zinc-blende TaC
functional: PET-OMat-S (machine-learned potential)
volume: 14.1 Å³ per atom
measured: TaC (Fm-3m): volume 11.04 Å³/atom (diffraction)